1. BiNbO4 (Cmc21), +1.5% uniaxial strain along [010]: DFT-r2SCAN (remark: without LO-TO splitting) highest-frequency Γ mode without LO–TO splitting 879 cm⁻¹; vs experimental value: unstrained BiNbO4 (Pnna): highest zone-centre phonon 894 cm⁻¹ (powder, Raman scattering at room temperature)
2. cristobalite-type PNO (No. 24): DFT-r2SCAN (remark: without LO-TO splitting) highest-frequency Γ mode without LO–TO splitting 1283 cm⁻¹
3. Ru2NiAl3 (Cmmm): SevenNet-l3i5 (machine-learned potential) (remark: without LO-TO splitting) highest-frequency Γ mode without LO–TO splitting 341 cm⁻¹
4. Cu2 Ta1 Zn3 (No. 123): DFT-PBEsol (remark: without LO-TO splitting) highest-frequency Γ mode without LO–TO splitting 224 cm⁻¹
5. Al1 Ru3 Sc2 (No. 65): DFT-HSE06 (remark: without LO-TO splitting) highest-frequency Γ mode without LO–TO splitting 315 cm⁻¹
6. VW2TiSi8 (P4/mmm): DFT-PBEsol (remark: without LO-TO splitting) highest-frequency Γ mode without LO–TO splitting 424 cm⁻¹
7. hexagonal-diamond Ge (P63/mmc), +2.4% biaxial strain in the (11-20) plane: GFN1-xTB (tight binding) (remark: without LO-TO splitting) highest-frequency Γ mode without LO–TO splitting 227 cm⁻¹; vs experimental value: unstrained Ge (4-layer polytype, P63/mmc): highest zone-centre phonon 299 cm⁻¹ (powder, Raman)
8. Mg3 Y1 (No. 221): WC (remark: without LO-TO splitting) highest-frequency Γ mode without LO–TO splitting 232 cm⁻¹
9. LiNbOsPb (F-43m): rev-vdW-DF2 (remark: without LO-TO splitting) highest-frequency Γ mode without LO–TO splitting 370 cm⁻¹
10. Al1 Fe2 Zr2 (No. 71), +3% uniaxial strain along [100], other dimensions held: DFT-HSE06 (remark: without LO-TO splitting) highest-frequency Γ mode without LO–TO splitting 319 cm⁻¹
11. Y3RuAl3Sn2 (P-62m): MACE-MPA-0 (machine-learned potential) (remark: without LO-TO splitting) highest-frequency Γ mode without LO–TO splitting 313 cm⁻¹
12. C3 Cd3 Se1 (No. 187): DFT-PBEsol (remark: without LO-TO splitting) highest-frequency Γ mode without LO–TO splitting 1421 cm⁻¹
13. Cu1 Mo1 Nb1 Ti1 (No. 216), -1% biaxial strain in the (001) plane: DFT-r2SCAN (remark: without LO-TO splitting) highest-frequency Γ mode without LO–TO splitting 240 cm⁻¹
14. Nb3Cr (P4/mmm): optPBE-vdW (remark: without LO-TO splitting) highest-frequency Γ mode without LO–TO splitting 262 cm⁻¹
15. B1 P1 Si2 (No. 122), at 6 GPa: vdW-DF3-opt1 (remark: without LO-TO splitting) highest-frequency Γ mode without LO–TO splitting 800 cm⁻¹
16. Cu1 Sn2 (No. 225), on the lattice of IrSn2: vdW-DF-cx (remark: without LO-TO splitting) highest-frequency Γ mode without LO–TO splitting 139 cm⁻¹
17. In3Ga3N4Sb2 (P3m1): PET-MAD-S 1.6 (machine-learned potential) (remark: without LO-TO splitting) highest-frequency Γ mode without LO–TO splitting 655 cm⁻¹
18. Ga1 In3 S1 Se3 (No. 160), at 1 GPa: rVV10 (remark: without LO-TO splitting) highest-frequency Γ mode without LO–TO splitting 261 cm⁻¹
19. Rh1 Sn2 (No. 140), +3% biaxial strain in the (110) plane: DFT-PBEsol (remark: without LO-TO splitting) highest-frequency Γ mode without LO–TO splitting 207 cm⁻¹
20. Cu2 Mg1 S4 Si1 (No. 31): DFT-PBEsol (remark: without LO-TO splitting) highest-frequency Γ mode without LO–TO splitting 511 cm⁻¹
21. Sb1 Te1 (No. 139): PET-OMat-S (machine-learned potential) (remark: without LO-TO splitting) highest-frequency Γ mode without LO–TO splitting 127 cm⁻¹
22. 2H-Ag, +0.75% shear strain between [11-20] and [0001]: SCC-DFTB (tight binding) (remark: without LO-TO splitting) highest-frequency Γ mode without LO–TO splitting 108 cm⁻¹
23. FeSnF6 (R-3): DFT-r2SCAN (remark: without LO-TO splitting) highest-frequency Γ mode without LO–TO splitting 559 cm⁻¹
24. As1 Ca4 Cs1 P2 (No. 123): PET-MAD-S 1.6 (machine-learned potential) (remark: without LO-TO splitting) highest-frequency Γ mode without LO–TO splitting 276 cm⁻¹